Formula & Space group & lab value & Functional & Remark & E_form [eV per atom] \\
\hline
CsRbFe4As4 & Cmmm, No. 65 & - & PET-OMat-S (machine-learned potential) & - & -0.3 \\
PbSnSb2 & R3m & - & PBE+D3(BJ) & - & 0.2 \\
Tl2PbSnICl5 & Pmmm & - & PW91 & doubtful: it includes the strain energy of another functional's geometry & -1.0 \\
Sc3BiO6 & R3, No. 146 & - & PBEsol & - & -3.0 \\
InBAl4N6 & P3m1, No. 156 & - & PET-MAD-S 1.6 (machine-learned potential) & - & -1.1 \\
NbRuAgAl & F-43m, No. 216 & - & PBE & - & -0.1 \\
ZnCd3Te4 & P-43m, No. 215 & - & r2SCAN+rVV10 & - & -0.5 \\
CaSi & Fm-3m, No. 225 & CaSi (Cmcm): formation enthalpy -99.2 kJ/mol, or -0.514 eV per atom (give or take 0.023, at 298 K, from vapour pressures by Knudsen effusion) & PBE+D3(BJ) & - & 0.2 \\